First-principles data

Formula & Symmetry & Case & experiment & Theory & Remark & Volume [Å³/atom] \\
\hline
nickel trialuminide & R$\bar{3}$m & -0.75% [0001] uniaxial strain & - & EAM (force field) & doubtful: it relaxed to a cell whose proportions differ from the given one's by over 8% & 14.1 \\
Ca1 Mg7 Sn4 & P$\bar{4}$3m & - & - & DFT (PBE) & - & 27.5 \\
Cu6 Sb1 Sn1 & Pmm2 & +1.5% [001] uniaxial strain & - & DFT (PBE) & - & 14.9 \\
dinickel germanide & P6$_3$/mmc & under an applied pressure of 9 GPa & - & SevenNet-0 (machine-learned potential) & - & 11.3 \\
L12 LaSn3 & Pm-3m & - & volume 27.17 Å³/atom (diffraction) & rev-vdW-DF2 & - & 29.0 \\
Ge1 In2 O8 Zn3 & Cm & - & - & DFT (PBEsol) & - & 11.8 \\
Nb3Au & Pm-3n & +4.5% uniaxial strain along [110] & unstrained Nb3Au (Pm-3n): volume 17.66 Å³/atom (diffraction) & DFT (PBEsol) & - & 17.5 \\
Al2 B2 N3 P1 & P$\bar{6}$m2 & - & - & rev-vdW-DF2 & - & 12.7 \\